DFT results

gold tin antimonide (AuSn4Sb) (space group Cmcm) | r2SCAN meta-GGA | field gradient Vzz (Sb): -8.11 ×10²¹ V/m² | field gradient's asymmetry (Sb): 0.41 | quadrupole coupling size (Sb): 106 MHz | highest NQR line (Sb): 31.0 MHz
Sc2Pt9Ga intermetallic (space group P4/mmm) | r2SCAN meta-GGA | plasma frequency: 4.06 eV | rms Fermi velocity: 3.80 ×10⁵ m/s | resistivity times mean free path: 12.5 ×10⁻¹⁶ Ω m² | lowest plasma frequency: 3.73 eV | highest plasma frequency: 4.22 eV | resistivity times mean free path along best axis: 11.4 ×10⁻¹⁶ Ω m²
YNiZn2 (space group Cmcm) | r2SCAN meta-GGA | states at the Fermi level per eV per atom of its element (Y 4d): 0.77 | states at the Fermi level per eV per atom of its element (Ni 3d): 0.40 | states at the Fermi level per eV per atom of its element (Zn 3d): 0.012
calcium hafnium niobium nitride (Ca4HfNb3N8) (space group R-3m) | r2SCAN meta-GGA | interband ε2 (0.5 eV): 15 | interband ε2 (0.75 eV): 4.6 | interband ε2 (1 eV): 2.2 | interband ε2 (1.25 eV): 1.3 | interband ε2 (1.5 eV): 0.87 | interband ε2 (2 eV): 0.78
Ti3Fe2Co intermetallic (space group P4/mmm) | r2SCAN meta-GGA | nearest neighbours (Ti–Fe): 2.55 Å | nearest neighbours (Ti–Co): 2.59 Å
thulium tin oxide (Tm2Sn2O7) (space group Fd-3m) | HSE06 hybrid DFT (remark: 4f levels left out) | calculated band gap: 4.50 eV
CrGeSe3 (space group P21/m) | r²SCAN+rVV10 | electrons per atom (filled shells, Cr 3d): 4.8 | band centre from the valence band top (filled shells, Cr 3d): -2.37 eV | electrons per atom (filled shells, Ge 4s): 1.6 | band centre from the valence band top (filled shells, Ge 4s): -8.00 eV | electrons per atom (filled shells, Ge 4p): 2.1 | electrons per atom (filled shells, Se 4p): 4.4
Hf2Pd4ZnAl intermetallic (space group P-3m1) | r2SCAN meta-GGA (remark: metallic, and in good metals electrons carry most of the heat) | bulk over shear modulus: 3.26 | longitudinal sound speed: 4.60 km/s | transverse sound speed: 2.15 km/s | mean sound speed: 2.42 km/s | Debye temperature: 281 K | minimum lattice thermal conductivity: 0.76 W/(m K)
magnesium zinc beryllium oxide (MgZn2BeO4) (space group I-42m) | GW (G₀W₀@r²SCAN) | calculated least direct gap: 4.81 eV | quasiparticle weight at valence top: 0.78 | quasiparticle weight at conduction bottom: 0.84 | calculated band gap with spin-orbit coupling: 4.80 eV | calculated least direct gap with spin-orbit coupling: 4.80 eV
cobalt iridium oxide (CoIrO4) (space group Cmmm) | r²SCAN+U | states at the Fermi level: 0.25 per eV per atom
TmCu2In (space group Fm-3m) | r2SCAN meta-GGA | volume: 17.3 Å³/atom; vs measured: volume = 17.25 Å³/atom (diffraction)
rubidium calcium scandium fluoride (RbCaScF6) (space group Imma) | r2SCAN meta-GGA | nearest neighbours (Sc–F): 2.00 Å | nearest neighbours (Ca–F): 2.21 Å | nearest neighbours (Rb–F): 2.78 Å
vanadium chromium boride (VCrB2) (space group Amm2) | r2SCAN meta-GGA | permittivity at 633 nm (ε1): -0.21 | permittivity at 633 nm (ε2): 21
rubidium tin antimonide (RbSnSb) (space group R3m) | r²SCAN+rVV10 | field gradient Vzz (Sb): -13.4 ×10²¹ V/m² | field gradient's asymmetry (Sb): 0.00 | quadrupole coupling size (Sb): 176 MHz | highest NQR line (Sb): 52.8 MHz
barium silver gallium germanide (Ba2AgGa4Ge3) (space group P-4m2) | r2SCAN meta-GGA | resistivity times mean free path along worst axis: 87.5 ×10⁻¹⁶ Ω m²
Ti2ZnC (space group P63/mmc) | r2SCAN meta-GGA | resistivity times mean free path along worst axis: 43.3 ×10⁻¹⁶ Ω m²